Simulation summary

| Formula | Symmetry | Method | Result | experiment |
|---|---|---|---|---|
| ScZr7Ni4Pd4Sn8 | Imm2 | r²SCAN | formation enthalpy -0.8 eV/atom | - |
| HgGa2S4 | I-4 | DD-RSH-CAM | computed electronic band gap from the dielectric-dependent range-separated hybrid DD-RSH-CAM 3.26 eV | band gap = 2.79 eV |
| Tl6W2TeO18 | P42/mnm | r2SCAN+rVV10 | formation enthalpy -1.3 eV/atom | - |
| rhombohedral CuF$_6$Nb$_8$S$_{16}$Si$_2$ | No. 160 | vdW-DF3-opt2 | ρ 3.85 g/cm^3; energy relative to competing phases 35 meV per atom; DOS at the Fermi level 0.38 per eV per atom | - |